Computed values

At the r²SCAN+rVV10 level, Bi₄As₂S₃ (space group P-3m1, #164) shows a shear modulus of elasticity of 28 GPa and a Young's modulus E of 70 GPa. According to HSE06 hybrid DFT, Pb₃GeO₅ (space group P2₁, #4) has a calculated electronic band gap of 3.31 eV. At the the study of doping limits (r²SCAN, against HSE06's band edges) level, HgAl₂Te₄ (space group I-4, #82) shows an n-type doping limit below the CBM of 0.23 eV and a Fermi-level limit for hole doping, measured upward from the top of the valence band of 0.45 eV. At the optB86b-vdW level, LiH2SeI (space group Pmma) shows a calculated Eg^dir of 3.43 eV. According to the study of adsorption in HSE06+D4 (starting from r²SCAN's structures), the (110) CrSnSbO₆ surface (space group P4₂nm, #102) has a CO adsorption energy (HSE06+D4) of -0.85 eV. According to r²SCAN+U, scheelite CaWO₄ (remark: without LO-TO splitting) has an ω_max(Γ) of 924 cm^-1. Experiment gives it a highest zone-centre phonon of 912 cm⁻¹ (scheelite, quoted from earlier observation). At the r2SCAN meta-GGA level, the (112) Ag₁₆InGa₁₅Se₂₄S₈ surface (space group P1, #1) shows a surface energy γ of 0.51 J/m². At the r2SCAN meta-GGA level, Pd₇Ag (space group Fm-3m, #225) shows a bulk modulus B of 170 GPa. According to r²SCAN+rVV10, BiAsTe₃ (space group P2₁/m, #11) has a lightest principal electron mass of 0.17 m₀, a heaviest principal electron mass of 0.92 m₀, a splitting between the lowest and next conduction bands at the conduction band minimum of 0.90 eV, a minimum interband spacing to the next-higher band over near-edge electron states of 0.27 eV, a magnitude of the exchange splitting of the conduction band edge of 0.00 eV and a lowest hole effective mass in any crystal direction of 0.39 m₀. According to r2SCAN meta-GGA, Ni3Ir2 (space group C2/m) has a volume of 12.0 Å³ per atom. At the HSE06 hybrid DFT level, Ag₂BeSnTe₄ (space group I-42m, #121) shows a calculated electronic band gap of 0.29 eV. At the r2SCAN meta-GGA level, a dilute W impurity in hexagonal TiB₂ shows a solution energy of W on the Ti site of -1.06 eV, an enthalpy of solution of W substituting for Ti at the solubility limit of 0.05 eV, a relaxation volume of W on the Ti site of -0.2 Å3 and a W–vacancy binding energy for W on the Ti site of 0.79 eV. According to r2SCAN meta-GGA, Ge₅F₁₂ (space group P2₁/c, #14) has a volume of 15.1 Å³ per atom. Experimentally, it has a volume of 15.12 Å³/atom (diffraction). At the r2SCAN meta-GGA level, CeMn₂Ge₄O₁₂ (space group P4/nbm, #125) shows an E_form of -2.16 eV/atom. According to HSE06 hybrid DFT, the neutral sulfur vacancy (V_S) in CuHg₂AlS₄ (space group I-4, #82) (S-rich) has a defect formation energy of 2.21 eV. According to HSE06 hybrid DFT, Ba₂RuO₃ (space group Immm, #71) has a calculated electronic band gap of 1.60 eV. At the r2SCAN meta-GGA level, Sr3B2S6 (space group C2/c) shows an E_form of -1.61 eV/atom. At the r2SCAN meta-GGA level, LiSc₄Pt₃ (space group I4/mmm, #139) shows a volumetric mass density of 8.99 g/cm^3, an E_compound − E_competing phases of 1 meV atom⁻¹, a cohesive energy (E_coh) of 5.42 eV/atom and a DOS at EF of 0.46 per eV per atom. According to r2SCAN meta-GGA, the (10-10) Zr₃O surface (space group P6₃22, #182) has a surface energy γ of 1.89 J/m². At the r2SCAN meta-GGA level, the neutral nitrogen vacancy (V_N) in CsNbN₂ (space group Fd-3m, #227) (N-rich) shows a defect formation energy of 3.63 eV. At the r²SCAN+rVV10 level, Y₄Se₅S (space group C2/m, #12) shows an E_form of -2.14 eV/atom. At the r2SCAN meta-GGA level, the (100) surface of MnSiB (space group P21/m) shows a surface energy γ of 2.01 J/m². According to HSE06 hybrid DFT, Cu₂ZnSnTe₂Se₂ (space group C2, #5) has a calculated electronic band gap of 0.55 eV. At the r2SCAN meta-GGA level, Co₁₆Ru₄₇Cu (space group Cm, #8) shows a shear modulus of elasticity of 154 GPa and a Young's modulus E of 392 GPa. According to PBEsol ΔSCF, scaled to measurement, SrGd₂O₄ (space group Pnma, #62) has an estimated position of the lowest-energy 4f–5d absorption of trivalent cerium of 2.63 eV. At the r2SCAN meta-GGA level, Y₂NiIn₈ (space group P4/mmm, #123) shows an E_form of -0.44 eV/atom. According to r²SCANh, LuGa₇Al₈As₈P₈ (space group P1, #1) has a bandgap calculated with spin–orbit coupling (SOC) of 2.20 eV, a volumetric mass density of 4.07 g/cm^3 and an E_compound − E_competing phases of 83 meV atom⁻¹. At the DFT (PBEsol) level, V₇₂MnGe₂₃N₂₄ (space group Fmm2, #42) shows a volumetric mass density of 6.89 g/cm^3, an E_compound − E_competing phases of 10 meV atom⁻¹ and a DOS at EF of 0.72 per eV per atom. At the the study of a defect in HSE06 (with r²SCAN's lattice and size correction) level, an yttrium-for-strontium substitution (Y_Sr) in Sr₅W₃O₁₄ (space group Aea2, #41) shows a depth of the defect donor level from the conduction band edge (HSE06 hybrid functional) of 0.64 eV and a HSE06 trap depth of the deepest defect level, relative to the nearest band edge of 0.64 eV. According to r²SCAN+rVV10, Sn₂(BF₄)F₃ (space group Pnma, #62) has a shear modulus of elasticity of 6 GPa and a Young's modulus E of 16 GPa. At the r2SCAN meta-GGA level, the (110) surface of Tl5PbBi2 (space group Pbam) (remark: on (110), C next to Tl, H to Bi) shows a r2SCAN CH₄(g) dissociative chemisorption barrier of 2.55 eV, an energy of dissociatively adsorbed CH₄ with adjacent fragments, using the r²SCAN functional of 2.12 eV and a r2SCAN TS energy for CH₄ dissociation relative to the gas-phase molecule and clean surface of 2.55 eV. According to r2SCAN meta-GGA, Dy₄Ni₃Ga (space group Pmm2, #25) (remark: 4f levels left out) has a calculated electronic band gap of 0.00 eV.